Calculated properties

Q: What does PW91 give for a 2D sheet of ReMo₂S₃Se₃ (+2% biaxial strain in its plane) (remark: doubtful)?
A: The WF is 4.2 eV.

Q: What does r²SCAN give for VHf₂CN₂ (P3̄m1) (remark: doubtful)?
A: The density of electronic states g(E) within roughly 0.2 eV on either side of the Fermi level is 0.426 states/eV per atom.

Q: What does PBE give for MnFeTe2 (P-3m1) (+1% biaxial strain in the (0001) plane)?
A: The density of electronic states g(E) within roughly 0.2 eV on either side of the Fermi level is 0.554 states/eV per atom, the spin polarization near EF is 17.75 % and the max. atomic spin moment ms is 3.341 Bohr magnetons.

Task: estimate the PBEsol result for V₂Si (P6₃/mmc).
Answer: crystallographic density Dx 5.681 g/cm3, mean distance to the closest neighbouring atom 2.445 Å, unit cell dimension a 4.216 Å, unit cell dimension c 4.935 Å and average distance from the V site to the atoms in its nearest-neighbour shell 2.652 Å
As measured, V2Si (phase not stated) has a density of 5.48 g/cm³ (288 to 298 K).

Q: What does PBEsol give for defect chalcopyrite Ga₂HgTe₄?
A: The ΔHf is -0.3 eV atom⁻¹.

Q: What does MACE-MPA-0 (machine-learned potential) give for VHf₃CN₃ (I4mm)?
A: The G_VRH is 155.9 GPa, the polycrystalline Young's modulus (Hill) is 390.3 GPa, the elastic constant C11 is 524.9 GPa, the elastic constant C12 is 153.9 GPa, the elastic constant C13 is 137.1 GPa and the elastic constant C33 is 458.3 GPa.

Q: What does PET-MAD-S 1.6 (machine-learned potential) give for Ni₃CoSi₈ (Pmmm)?
A: The volume is 13 Å3/atom.

Task: estimate the WC result for PdCs₂I₆ (I4/mmm) (+1% biaxial strain in the (001) plane, other dimensions held).
Answer: elastic strain energy 0.735 meV per atom and avg. in-plane stress (+ = tension) 0.325 GPa

Task: estimate the LDA (VWN) result for ZnSnO₂ (P4mm) (remark: doubtful).
Answer: electron effective mass 0.33 m₀

Task: estimate the PBEsol result for Li8VO6 (R-3) (+2.25% biaxial strain in the (0001) plane, other dimensions held) (remark: doubtful).
Answer: spin polarization near EF 99.70 %

Task: estimate the LDA result for Ga₂AlInN₃P (Pm) (-3% biaxial strain in the (001) plane, other dimensions held).
Answer: elastic strain energy 28.81 meV per atom and avg. in-plane stress (+ = tension) -11.78 GPa

Task: estimate the PBE result for cubic double perovskite InAgCs₂Br₆ (remark: doubtful: the gap is so narrow that the bands may be crossed or inverted).
Answer: calculated lowest direct bandgap 0.055 eV
When it is measured, the optical gap is 2.36 eV (powder, diffuse reflectance).

Q: What does SCAN give for Fe₂CS (Pmc2₁)?
A: The density of electronic states g(E) within roughly 0.2 eV on either side of the Fermi level is 0.291 states/eV per atom, the spin polarization near EF is -1.09 % and the max. atomic spin moment ms is 0.533 Bohr magnetons.

Task: estimate the PBE result for SnGeSi₂O₈ (Cmmm).
Answer: unit cell dimension a 6.218 Å, lattice parameter b 6.370 Å, unit cell dimension c 5.796 Å, crystallographic density Dx 5.432 g/cm3, mean distance to the closest neighbouring atom 1.845 Å and distance from tin to the closest atom in its first coordination shell 2.013 Å

Q: What does RPBE give for Pt3In (Pm-3m) (on the lattice of Pt3Ag)?
A: The mean Fermi speed is 4.196 10⁵ m/s.

Task: estimate the PBEsol result for InNaS₂ (R3̄m) (+1% biaxial strain in the (0001) plane).
Answer: volume 21 Å3/atom
As measured, unstrained InNaS2 (R-3m) has a volume of 20.76 Å³/atom (diffraction).

Task: estimate the PBEsol result for LiAlHf2O6 (Pmm2).
Answer: electron effective mass 0.48 m₀

Task: estimate the rev-vdW-DF2 result for PtSbS3 (C2/m).
Answer: average distance from the S site to the atoms in its nearest-neighbour shell 2.694 Å

Task: estimate the LAK result for LuBi2 (Cmce) (remark: doubtful: it includes the strain energy of another functional's geometry).
Answer: ΔHf -0.2 eV atom⁻¹

Q: What does MACE-MPA-0 (machine-learned potential) give for half-Heusler BiNiLu?
A: The longitudinal acoustic velocity (polycrystalline average) is 3.789 km/s, the vt (polycrystal) is 2.097 km/s and the θD from the mean sound velocity is 248.7 K.

Task: estimate the SevenNet-l3i5 (machine-learned potential) result for ZnMgGe₂O₆ (R3).
Answer: elastic constant C44 47.19 GPa, polycrystalline Poisson's ratio ν (Hill average) 0.309, longitudinal acoustic velocity (polycrystalline average) 6.887 km/s, vt (polycrystal) 3.623 km/s and θD from the mean sound velocity 555.7 K

Task: estimate the PW91 result for cubic TiBaO₃.
Answer: volume 13 Å3/atom
In experiments on it, the volume is 12.86 Å³/atom (diffraction).

Q: What does LDA give for Ga₂In₂N₃As (P3m1) (at 4 GPa) (remark: doubtful: the k-mesh, or the interpolation on it, may be too coarse)?
A: The density of electronic states g(E) within roughly 0.2 eV on either side of the Fermi level is 0.211 states/eV per atom.

Q: What does PBEsol give for GeTiO4 (P312) (+0.5% biaxial strain in the (0001) plane)?
A: The elastic strain energy is -0.089 meV per atom and the avg. in-plane stress (+ = tension) is 0.091 GPa.

Task: estimate the PBE result for TaNbMo2P4 (Imm2) (+1.6% biaxial strain in the (100) plane).
Answer: unit cell dimension a 3.236 Å, lattice parameter b 13.28 Å, unit cell dimension c 5.771 Å, crystallographic density Dx 7.895 g/cm3, mean distance to the closest neighbouring atom 2.500 Å and distance from molybdenum to the closest atom in its first coordination shell 2.482 Å

Q: What does PET-OMat-S (machine-learned potential) give for W3GaN (Pm-3m) (-2.4% uniaxial strain along [001])?
A: The elastic strain energy is 13.26 meV per atom and the longitudinal stress in uniaxial tension (+) or compression (−) is -12.71 GPa.

Task: estimate the PBE result for Li₂CO₃ (P6₃/mmc).
Answer: electron effective mass 0.87 m₀

Task: estimate the PET-OMAD-S (machine-learned potential) result for hydrophilite (CaCl₂) (-1.2% biaxial strain in the (010) plane).
Answer: volume 27 Å3/atom
Experiment gives unstrained CaCl2 (Pnnm) a volume of 28.09 Å³/atom (diffraction).

Task: estimate the PBEsol result for Ti₂SrGeO₆ (P4/mmm) (at 4 GPa).
Answer: volume 11 Å3/atom

Task: estimate the vdW-DF2 result for ordered CoSi₀.₅Ge₀.₅ (P4/mmm).
Answer: total magnetic moment per atom 0.3 Bohr magnetons per atom

Q: What does HSEsol give for KNaCr2Se4 (C2/m) (spins alternating (100) planes)?
A: The max. atomic spin moment ms is 3.165 Bohr magnetons.

Q: What does r2SCAN+D3(BJ) give for SnRbCsBr₆ (F4̄3m)?
A: The ΔHf is -1.6 eV atom⁻¹.